r²SCAN predicts that FeAuSi2 (P4/mmm) has a mass density of 9.05 g/cc, a ΔE vs. competing phases of 128 meV atom⁻¹, a cohesive energy of 4.44 eV/atom and a N(E_F) of 0.27 per eV per atom.
r²SCAN+U gives monoclinic NiFeHTeO₆ (P2₁, #4) a mass density of 5.64 g/cc.
r²SCAN gives orthorhombic Mn₂RhPd₂(0 1 0) surface (Cmmm, #65) a work function φ of 4.81 eV.
r²SCAN+U gives orthorhombic NiMoO₃ (Pnma, #62) a calculated bandgap energy of 0.79 eV.
r²SCAN+U+rVV10 gives monoclinic Co₂SnO₅ (P2₁/c, #14) (non-spin-polarized) a volume of 9.7 Å3/atom.
r²SCAN gives monoclinic Sc₄FeBe (P2/m, #10) a mass density of 3.44 g/cc, a ΔE vs. competing phases of 125 meV atom⁻¹, a cohesive energy of 4.05 eV/atom and a N(E_F) of 0.86 per eV per atom.
r²SCAN+U predicts that rhombohedral La₂CuGaO₆ (R32, #155) has a net magnetization of 0.00 Bohr magnetons per atom.
r²SCAN+rVV10 predicts that monoclinic Y₂IrSe₅ (C2/m, #12) has a net magnetization of 0.00 Bohr magnetons per atom.
Experiment gives SnF4 (I4/mmm) a formation enthalpy of -1171 kJ/mol. r²SCAN predicts that SnF4 (I4/mmm) has a formation energy per atom of -2.62 eV/atom.
r²SCAN predicts that Ti3Fe3BeSi2 (P-62m) has a bulk modulus B of 137 GPa.
r²SCAN+rVV10 predicts that orthorhombic Si₃O₅NH (Fmm2, #42) has a mass density of 1.84 g/cc and a cohesive energy of 6.04 eV/atom.
r²SCAN gives rhombohedral Ba₂CrRuO₆ (R3̄m, #166) a bulk modulus B of 129 GPa.
r²SCAN gives the (013) surface of CrTh2N3 (Immm) an E_surf of 1.54 J/m^2.
r²SCAN gives tetragonal CaLuCo₂C₂ (P4̄m2, #115) a modulus of rigidity of 61 GPa and a Young's modulus of 154 GPa.
r²SCAN+U gives monoclinic FeAlRh₂O₆ (Cm, #8) a net magnetization of 0.00 Bohr magnetons per atom.
r²SCAN gives orthorhombic CsFeMoO₅ (Cmcm, #63) a mass density of 3.27 g/cc, a ΔE vs. competing phases of 134 meV atom⁻¹ and a cohesive energy of 5.09 eV/atom.
In the lab, MnF3 (C2/c) shows a formation enthalpy of -261 kcal/mol, or -2.83 eV/atom (298.15 K). r²SCAN+U predicts that cubic MnF₃ (Pm3̄m, #221) has a formation energy per atom of -2.75 eV/atom.
r²SCAN gives monoclinic YNi₂C₂ (Pm, #6) a volume of 12.1 Å3/atom.
r²SCAN+U predicts that orthorhombic MnFe(PO₄)₂ (Pmc2₁, #26) has a modulus of rigidity of 47 GPa and a Young's modulus of 111 GPa.
r²SCAN gives orthorhombic Ca₂Fe₂TaN₅ (Pnma, #62) a formation energy per atom of -0.90 eV/atom.
PBEsol+DMFT at 600 K, paramagnetic predicts that Z-phase CrTaN (P4/nmm, #129) (double counting: following, bands: pbesol, kelvin: 600) has a charge gap of the paramagnetic DMFT solution of 0.0 eV, a mass renormalisation factor within DMFT of 1.17, a Sommerfeld coefficient γ per formula unit from DMFT of 2.6 mJ/(mol K²), a long-lived local magnetic moment (DMFT) of 0.00 Bohr magnetons and an equal-time local moment from DMFT of 1.87 Bohr magnetons.
r²SCAN gives monoclinic Cu₃MoO₃ (P2₁/m, #11) a volume of 12.6 Å3/atom.
r²SCAN gives tetragonal BaBe₂N₂(0 0 1) surface (I4/mcm, #140) (remark: may be polar) an E_surf of 1.69 J/m^2.
r²SCAN+U+rVV10 predicts that rhombohedral Ni(OH)F (R3m, #160) has a modulus of rigidity of 21 GPa and a Young's modulus of 58 GPa.